Compound, Symmetry, Case, Method, Volume [Å³/atom], measured
orthorhombic Br3 Cl1 I2 Rb2 W1, Fmm2, [100] axis strained uniaxially by +0.5%, PET-OMAD-S (machine-learned potential), 33.0, -
VNb2TaSi4, Pmmm, at 12 GPa, vdW-DF-cx, 14.1, -
cubic dipotassium molybdate, Fd-3m, -, PBEsol, 17.2, K2MoO4 (C2/m): volume = 18.21 Å³/atom (diffraction)
Ba2UP2O10, C2/m, -, HSE06, 15.9, "volume = 15.35 Å³/atom (293 K, diffraction)"
tetragonal Cu4 Si1, I4/m, [110] axis strained uniaxially by -1%, PET-OMat-S (machine-learned potential), 11.9, -
Ag3BiSe4, I-42m, -, PET-OMat-S (machine-learned potential), 29.2, -
CH4N2Te, P21/c, -, rVV10, 14.5, -
orthorhombic bismuth(III) selenide, Pnma, -, PBEsol, 27.4, volume = 28.11 Å³/atom (diffraction)
monoclinic Al9 Nb1 Ti2, C2/m, under biaxial strain of +3% in the (001) plane, PET-MAD-S 1.6 (machine-learned potential), 16.3, -
tetragonal Ge4 Mn1 Ni3 Sc2, P-4m2, -, PBEsol, 14.7, -
PbMoO4, I41/a, at 16 GPa, r²SCAN, 12.8, PbMoO4 (I41/a) at ambient pressure: volume = 14.90 Å³/atom (diffraction)
trigonal ordered GaTe0.125Se0.5S0.375, P3m1, -, rev-vdW-DF2, 24.4, -
orthorhombic As2 In3 Sb1, Immm, -, HISS, 24.3, -
tetragonal Ni2 Rh1 Ta1, P4/mmm, -, HSE06, 12.8, -
CCl2F2, Fdd2, at 3 GPa, r2SCAN+D3(BJ), 16.0, -
Rb3ClBr2, P-3m1, -, HSE06, 40.5, -